First-principles data

Compound; Space group; Case; Method; Result; experiment
fluorite-type copper dialuminide; -; -; DFT (PBEsol); volume 15.7 Å³ per atom; CuAl2 (I4/mcm): volume 14.96 Å³/atom (diffraction)
AuCuNiSn; F-43m; -; TPSS; "density of states within about 0.2 eV of the Fermi level 0.451 states/eV per atom; mean Fermi velocity 7.318 10⁵ m/s"; -
indium(III) arsenide; -; -; MACE-MPA-0 (machine-learned potential); volume 29.7 Å³ per atom; volume 27.79 Å³/atom (diffraction)
KMgLaH6; P3m1; on the lattice of KMgYH6; rSCAN; computed band gap 3.27 eV; -